Calculated properties

A 2D sheet of SnGeSeTe (-1.6% uniaxial strain in its plane, at right angles to a shortest lattice vector) was studied in PBE+D3(BJ) (remark: doubtful), where its VBM depth below vacuum equals 4.28 eV.

VSnPtSe₆ (P3m1) was studied in rev-vdW-DF2, where its atomic volume equals 22.5 Å3/atom.

Within DFT-PBEsol, Co₂Cd₂N (Cmmm) (remark: not the ground state) is found to have an atomic volume of 13.1 Å3/atom.

Se (P3121) (+1.5% biaxial strain in the (0001) plane, other dimensions held) was studied in PBE+D3(BJ), where its average nearest-neighbour interatomic distance equals 2.439 angstrom, its minimum first-shell coordination distance d_min of Se equals 2.439 angstrom and its maximum distance from Se to its first-shell neighbors equals 2.439 angstrom.

Within DFT-PBE, HfSiC₂ (P6₃mc) (+0.5% biaxial strain in the (0001) plane) is found to have an atomic volume of 13.3 Å3/atom.

Within WC, magnesite (magnesium carbonate) is found to have an atomic volume of 9.3 Å3/atom. Experiment gives it a volume of 9.32 Å³/atom (diffraction).

Within DFT-PBE, BaHfSb₂S₂ (P4mm) is found to have a formation energy of -0.97 eV/atom.

Within r2SCANh, TiCoBi (F4̄3m) is found to have a calculated smallest direct gap of 2.355 eV.